Simulation summary

HSE predicts that zinc-blende InP [F-43m, #216] has a calculated smallest direct gap of 1.323 eV. Measurements on InP (F-43m) find a band gap of 1.35 eV (sphalerite, at Γ).
rSCAN gives AlAs2Ga2Sb [I-4m2, #119] a calculated smallest direct gap of 0.663 eV.
RPBE predicts that rock-salt BaS [Fm-3m, #225] (+1.5% biaxial strain in the (111) plane, other dimensions held) has a calculated smallest direct gap of 2.530 eV. Measurements on unstrained BaS (NaCl type, Fm-3m) find a smallest direct gap of 3.94 eV (single crystal, 2 K, direct gap at X point).
revPBE predicts that cubic Na3SbSe4 has a calculated smallest direct gap of 0.896 eV.
GGA-PBEsol predicts that Al2As3In [Imm2, #44] has a calculated smallest direct gap of 1.028 eV.
HSE06@PBE predicts that LiBaAs [P-6m2] has a calculated smallest direct gap of 1.236 eV.
PBEsol0 gives B2PSb [P-4m2, #115] (at 4 GPa) a calculated smallest direct gap of 1.968 eV.
PBE0@PBE gives LiNbO3 [P63] a calculated smallest direct gap of 5.895 eV. When LiNbO3 (R3c) is measured, the smallest direct gap is 4.12 eV (optical absorption).
WC predicts that Ruddlesden-Popper O4Sr2Ti [I4/mmm, #139] (-2% biaxial strain in the (001) plane) has a calculated smallest direct gap of 2.216 eV.
PBEsol0 gives cubic HgTe [F-43m, #216] a calculated smallest direct gap of 0.505 eV. Experiment gives it a band gap of 0 eV (a semimetal, at an unstated temperature).
LDA predicts that B2NP [P3m1, #156] (+1.5% biaxial strain in the (0001) plane) has a calculated smallest direct gap of 1.055 eV.
GGA-PBE gives 3C-SiC [F-43m] a calculated smallest direct gap of 4.561 eV. As measured, it has a smallest direct gap of 6.0 eV (3C, 298 K).
GW (G₀W₀@PBEsol) gives AlInN3Sc [P3m1, #156] a calculated smallest direct gap of 3.536 eV.
GW (G₀W₀@PBEsol) gives Li2O [Fm-3m] a calculated smallest direct gap of 7.870 eV.
GGA-PBEsol gives BrCa2P [R-3m, #166] a calculated smallest direct gap of 1.702 eV.
GW (G₀W₀@PBE) gives anatase O2Ti [I4_1/amd, #141] (at 7.5 GPa) a calculated smallest direct gap of 4.006 eV. When O2Ti (anatase, I41/amd) at ambient pressure is measured, the smallest direct gap is 3.5 eV.